First-principles data

1. ordered CdS0.5Se0.5 (space group R3m): PW91 elastic constant C33 83.83 GPa, elastic constant C44 13.32 GPa, Hill-averaged Poisson ratio 0.361, polycrystalline longitudinal sound velocity 3.802 km s⁻¹, v_t (polycrystal) 1.771 km s⁻¹, elastic-constant Debye temperature T_D 195.8 K
2. SnPbBr4 (space group R-3m): rev-vdW-DF2 elastic constant C33 18.19 GPa, elastic constant C44 7.18 GPa, Hill-averaged Poisson ratio 0.305
3. SnZrBa2O6 (space group P4/mmm): PBEsol elastic constant C33 300.0 GPa, elastic constant C44 89.05 GPa, Hill-averaged Poisson ratio 0.248, polycrystalline longitudinal sound velocity 6.528 km s⁻¹, v_t (polycrystal) 3.779 km s⁻¹, elastic-constant Debye temperature T_D 514.3 K
4. 2H-tungsten disulphide (space group P6_3/mmc): r2SCAN+rVV10 elastic constant C33 48.88 GPa, elastic constant C44 15.96 GPa, Hill-averaged Poisson ratio 0.211
5. BeCd3S3Se (space group R3m): PBEsol elastic constant C33 109.7 GPa, elastic constant C44 20.34 GPa, Hill-averaged Poisson ratio 0.343, polycrystalline longitudinal sound velocity 4.469 km s⁻¹, v_t (polycrystal) 2.183 km s⁻¹, elastic-constant Debye temperature T_D 258.9 K
6. Ga2InP3 (space group P3m1): PBEsol elastic constant C33 158.1 GPa, elastic constant C44 38.51 GPa, Hill-averaged Poisson ratio 0.261, Vickers hardness H_V from an empirical formula 6.577 GPa, polycrystalline longitudinal sound velocity 5.526 km s⁻¹, v_t (polycrystal) 3.144 km s⁻¹
7. CsAu3Se2 (space group P-3m1), on the lattice of RbAu3Se2: PBE elastic constant C33 10.92 GPa, elastic constant C44 8.41 GPa, Hill-averaged Poisson ratio 0.321, polycrystalline longitudinal sound velocity 1.539 km s⁻¹, v_t (polycrystal) 0.790 km s⁻¹, elastic-constant Debye temperature T_D 82.84 K
8. 1T-platinum diselenide: r2SCAN+rVV10 elastic constant C33 20.30 GPa, elastic constant C44 24.72 GPa, Hill-averaged Poisson ratio 0.227; vs measured: PtSe2 (layered, P-3m1): C33 = 31.8 GPa (film, low-frequency Raman and coherent phonon spectroscopy)
9. GaIn2ScO6 (space group R3): PBE elastic constant C33 227.5 GPa, elastic constant C44 62.19 GPa, Hill-averaged Poisson ratio 0.323, polycrystalline longitudinal sound velocity 6.470 km s⁻¹, v_t (polycrystal) 3.311 km s⁻¹, elastic-constant Debye temperature T_D 480.5 K
10. indium sesquioxide (space group P-3m1): PBEsol elastic constant C33 128.1 GPa, elastic constant C44 61.74 GPa
11. CdI2-type magnesium bromide: PBE+D3(BJ) elastic constant C33 21.91 GPa, elastic constant C44 5.06 GPa, Hill-averaged Poisson ratio 0.259
12. GeSi5 (space group P3m1): PBEsol elastic constant C33 186.7 GPa, elastic constant C44 54.58 GPa, Hill-averaged Poisson ratio 0.225, Vickers hardness H_V from an empirical formula 9.122 GPa, polycrystalline longitudinal sound velocity 7.685 km s⁻¹, v_t (polycrystal) 4.577 km s⁻¹
13. BiKTe2 (space group R-3m): PBE elastic constant C33 37.77 GPa, elastic constant C44 15.61 GPa, Hill-averaged Poisson ratio 0.258, polycrystalline longitudinal sound velocity 2.823 km s⁻¹, v_t (polycrystal) 1.611 km s⁻¹, elastic-constant Debye temperature T_D 158.5 K
14. ordered GaTe0.75Se0.25 (space group P3m1): PBE+D3(BJ) elastic constant C33 37.43 GPa, elastic constant C44 10.09 GPa, Hill-averaged Poisson ratio 0.244
15. β-silicon nitride (space group P6_3/m), relaxed from P63/m: BLYP elastic constant C33 508.3 GPa, elastic constant C44 104.2 GPa; vs measured: C33 = 574 GPa (β, single crystal), C44 = 106 GPa (β, ceramic, single-crystal constants from X-ray elastic constants via Kröner model, pressureless sintered, X-ray diffraction sin²ψ)
16. TiWO4 (space group I-4m2): PBE elastic constant C33 220.6 GPa, elastic constant C44 57.72 GPa
17. gallium(III) phosphide (space group P6_3/mmc): LDA elastic constant C33 17.64 GPa, elastic constant C44 3.08 GPa, Hill-averaged Poisson ratio 0.311; vs measured: GaP (F-43m): Poisson's ratio = 0.31 (single crystal)
18. ZnCd2Se3 (space group I-4m2): PBE elastic constant C33 64.54 GPa, elastic constant C44 24.03 GPa, Hill-averaged Poisson ratio 0.336, polycrystalline longitudinal sound velocity 3.700 km s⁻¹, v_t (polycrystal) 1.837 km s⁻¹, elastic-constant Debye temperature T_D 203.0 K
19. gallium orthophosphate (space group I-4): r2SCAN elastic constant C33 62.25 GPa, elastic constant C44 18.04 GPa, Hill-averaged Poisson ratio 0.205, polycrystalline longitudinal sound velocity 4.217 km s⁻¹, v_t (polycrystal) 2.570 km s⁻¹, elastic-constant Debye temperature T_D 343.6 K
20. Pb5SSe4 (space group I4/mmm): PBEsol elastic constant C33 140.0 GPa, elastic constant C44 17.74 GPa, Hill-averaged Poisson ratio 0.265, polycrystalline longitudinal sound velocity 3.409 km s⁻¹, v_t (polycrystal) 1.929 km s⁻¹, elastic-constant Debye temperature T_D 210.6 K
21. 2H-SiC (space group P63mc), started as wurtzite: PBEsol+D3(BJ) elastic constant C33 556.2 GPa, elastic constant C44 150.0 GPa, energy per atom referenced to the P63mc structure 4.20 meV atom⁻¹, Hill-averaged Poisson ratio 0.176, Vickers hardness H_V from an empirical formula 27.97 GPa, polycrystalline longitudinal sound velocity 12.09 km s⁻¹; vs measured: SiC (phase not stated): Poisson's ratio = 0.19 (298 K), Knoop hardness = 2600 kgf/mm² (500 g load); SiC (α, P63mc): longitudinal speed of sound = 12.06 km/s (ceramic, 1% voids, 3.177 g/cm3)
22. ordered Sc0.5Al0.5N (space group P3m1), under 5 GPa: PBEsol elastic constant C33 160.7 GPa, elastic constant C44 79.11 GPa, Hill-averaged Poisson ratio 0.355, polycrystalline longitudinal sound velocity 8.420 km s⁻¹, v_t (polycrystal) 3.987 km s⁻¹, elastic-constant Debye temperature T_D 585.1 K
23. HfSnS4 (space group P-3m1): r2SCAN+rVV10 elastic constant C33 33.34 GPa, elastic constant C44 9.75 GPa, Hill-averaged Poisson ratio 0.228
24. In2BP2As (space group P3m1): r2SCAN elastic constant C33 187.2 GPa, elastic constant C44 31.16 GPa, Hill-averaged Poisson ratio 0.374, Vickers hardness H_V from an empirical formula 3.042 GPa
25. GaAl5Sb6 (space group P31m): PBE elastic constant C33 104.2 GPa, elastic constant C44 23.20 GPa, Hill-averaged Poisson ratio 0.255, Vickers hardness H_V from an empirical formula 4.303 GPa, polycrystalline longitudinal sound velocity 4.489 km s⁻¹, v_t (polycrystal) 2.575 km s⁻¹
26. AlSc2N3 (space group I-4m2): PBE elastic constant C33 198.9 GPa, elastic constant C44 70.78 GPa
27. ordered KCaAs0.5Sb0.5 (space group P4mm): LDA elastic constant C33 39.11 GPa, elastic constant C44 6.52 GPa, Hill-averaged Poisson ratio 0.295, polycrystalline longitudinal sound velocity 3.587 km s⁻¹, v_t (polycrystal) 1.935 km s⁻¹, elastic-constant Debye temperature T_D 198.9 K
28. NaMgSb (space group P4/nmm), on the lattice of NaMgBi: PBEsol+D3(BJ)-ATM elastic constant C33 50.23 GPa, elastic constant C44 13.47 GPa, Hill-averaged Poisson ratio 0.237, polycrystalline longitudinal sound velocity 3.714 km s⁻¹, v_t (polycrystal) 2.180 km s⁻¹, elastic-constant Debye temperature T_D 240.2 K
29. Janus SnSSe: PBE+D3(BJ) elastic constant C33 31.55 GPa, elastic constant C44 10.89 GPa
30. In2S3 (space group R-3c): PBE elastic constant C33 103.0 GPa, elastic constant C44 17.68 GPa
31. Zr2CuLaO6 (space group P4/mmm): PBE elastic constant C33 293.3 GPa, elastic constant C44 19.75 GPa, Hill-averaged Poisson ratio 0.367, polycrystalline longitudinal sound velocity 6.225 km s⁻¹, v_t (polycrystal) 2.849 km s⁻¹, elastic-constant Debye temperature T_D 396.9 K
32. Be2MgP2 (space group P-3m1): PBEsol+D3 elastic constant C33 199.3 GPa, elastic constant C44 43.72 GPa, Hill-averaged Poisson ratio 0.244, polycrystalline longitudinal sound velocity 8.615 km s⁻¹, v_t (polycrystal) 5.010 km s⁻¹, elastic-constant Debye temperature T_D 690.2 K